r²SCAN run on BaPbHgO2Br2 [Cm], (010) slab, 6.2 Å thick film finished: calculated smallest direct gap = 3.236 eV
optB88-vdW run on Na3Ca3InP4 [P63mc], Sr substituting for Na, 1 in 12 (remark: doubtful: it includes the strain energy of another functional's geometry) finished: substitution energy = -0.22 eV
r²SCAN run on Ga4PBi3 [P-43m] finished: volume = 28.6 Å³ per atom
GGA-PBEsol run on SnSi4C3Ge2 [P3m1], C(Ge)⁰ (site 1 of 2), pure-element reservoirs, 30-atom supercell finished: formation energy = -0.88 eV
HSE run on B4 ZnO, Se(Zn), 1 of 18 replaced finished: calculated widest gap near the Fermi level = 1.812 eV, calculated gap between filled and empty levels = 1.812 eV [lab value: undoped ZnO (P63mc): band gap = 3.4 eV]
PET-OMAD-S (machine-learned potential) run on Sc3Hf2N4 [C2/m] finished: formation energy = -1.87 eV per atom
r²SCAN run on Zr2VC [P63/mmc], (11-20) surface, 6.4 Å film (remark: doubtful) finished: work function = 3.17 eV
SevenNet-l3i5 (machine-learned potential) run on GeSi3C [R3m], Ga(Si) (site 3 of 6), 1 of 18 replaced finished: substitution energy = 0.27 eV
r2SCAN+rVV10 run on MgSnSi2O6 [R3], sheet, 2 layers (remark: doubtful) finished: electron affinity = 0.74 eV
r2SCAN+SOC run on Cu4In3Sn [Pmm2], v(Sn)⁰, pure-element reservoirs, 32-atom supercell (remark: doubtful: it includes the strain energy of another functional's geometry) finished: formation energy = 1.16 eV
r²SCAN run on MgBi2O6 [P4_2/mnm], Au(Mg), 1 of 4 replaced (remark: doubtful) finished: net spin moment of the cell = 1.036 μB
r2SCAN+rVV10 run on BaZrO3 [I4/mcm], Y(Zr), 1 of 8 replaced finished: net spin moment of the cell = 0.999 μB, largest spin moment on one atom = 0.077 μB
HSE run on PtPdNi2Si2 [P4mm] finished: volume = 12.5 Å³ per atom
HSE06+D3(BJ) run on HBiSe2O6 [Cmc2_1] finished: mean electron effective mass = 0.86 electron masses
r²SCAN run on zinc blende AlN, Ni(Al), 1 of 27 replaced finished: substitution energy = 4.92 eV
HSE12s run on Sc5GeS5 [C2/m], Cl(S) (site 2 of 3), 1 of 20 replaced finished: density of states within about 0.4 eV of the Fermi level = 0.209 states/eV per atom
HSE run on Hf2TiRh3 [P4/mmm], (101) slab, 8.8 Å thick film finished: calculated band gap = 0.00 eV
GGA-PBEsol run on YbCuBi [P6_3mc], (10-10) slab, 11.9 Å thick film finished: surface energy = 1.08 J/m²
r²SCAN run on Rb3O4F [I4/mmm], (100) slab, 6.1 Å thick film finished: density of states within about 0.2 eV of the Fermi level = 1.708 states/eV per atom
MACE-MPA-0 (machine-learned potential) run on Zr2Nb2Pd [I4/mmm] finished: volume = 19.3 Å³ per atom
LDA run on hcp Ru, (10-11) slab, 8.2 Å thick film finished: density of states within about 0.2 eV of the Fermi level = 1.146 states/eV per atom
r²SCAN run on Cu2C3S3 [P-1], Bi substituting for Cu (site 1 of 3), 12.5% Bi finished: density of states within about 0.4 eV of the Fermi level = 0.161 states/eV per atom
HSE run on PtRh5Al6 [Cmmm] finished: density of states within about 0.4 eV of the Fermi level = 0.224 states/eV per atom
LDA run on Ag8In3 [C2/m], (110) slab, 11.2 Å thick film finished: work function = 4.47 eV